Simulation summary

LuInO3 [P63cm]
functional: r²SCAN
volume: 13.6 Å³/atom

Cu2IrO5 [#15]
functional: r²SCAN
density: 8.02 g/cm³
energy above competing phases: 70 meV/atom
cohesive energy: 4.33 eV/atom
states at Fermi level: 0.41 per eV per atom

aluminium arsenite [#15]
functional: r²SCAN+rVV10
net magnetic moment: 0.00 μB/atom

kyanite (Al2SiO5) [P-1]
functional: r²SCAN
density: 3.67 g/cm³
energy above competing phases: -6 meV/atom
cohesive energy: 6.46 eV/atom
measured: density = 3.6 g/cm³ (kyanite, from specific gravity)

Na4Cu2Te2S [Cmcm], (110) surface
functional: r²SCAN
surface energy: 0.13 J/m2

Sc7SiS5 [#63]
functional: r²SCAN
formation energy: -1.78 eV/atom

NiCuZn2 [Fm-3m], (110) surface, no spin
functional: r²SCAN
work function: 4.79 eV

AlZr3GeSiSe3 [P-4m2]
functional: r²SCAN
formation energy: -1.16 eV/atom

CoNiSn3 (100) [#58]
functional: RPBE
adsorption energy of H by RPBE: -0.09 eV

Ba2PtAu2 (110) [#64]
functional: r²SCAN
surface energy: 0.56 J/m2

FeSi-type osmium monosilicide (100)
functional: r²SCAN
remark: on (100), nearest to Os
energy of CH4's fragments side by side in r2SCAN: -0.24 eV

MoNiP [#189]
functional: r²SCAN
volume: 12.1 Å³/atom
measured: volume = 12.24 Å³/atom (diffraction)

Ti2NCl2 [P-3m1]
functional: r²SCAN
net magnetic moment: 0.00 μB/atom

CuMn2AlO6 [#15]
functional: r²SCAN+U
density: 4.57 g/cm³
energy above competing phases: 60 meV/atom

Cu2VO4 [I41/amd]
functional: r²SCAN+U
formation energy: -1.53 eV/atom

tribarium diarsenate [#166]
functional: HSE
calculated band gap: 6.33 eV

Hf4Nb8InSi12Sb8Te4 [#65]
functional: r²SCAN+rVV10
shear modulus: 55 GPa
Young's modulus: 133 GPa

LiBeSnPN4 [Pc]
functional: r²SCAN
volume: 9.9 Å³/atom

LuCuS2 [P3m1]
functional: r²SCAN
binding energy of a hydrogen-like donor: 81.5 meV
orbital radius of a hydrogen-like donor: 6.4 Å
static permittivity that screens a point charge: 13.8

Mg15Ti16RuO48 [#1]
functional: r²SCAN
net magnetic moment: 0.00 μB/atom

In2SnO5 [#15]
functional: HSE
net magnetic moment: 0.00 μB/atom

InGaSbAs [P3m1]
functional: r²SCAN+rVV10
formation energy: -0.28 eV/atom

W5Re2Ge2 [#139]
functional: r²SCAN
formation energy: 0.07 eV/atom

Fe3Ni2Si3 [#193]
functional: r²SCAN
net magnetic moment: 0.00 μB/atom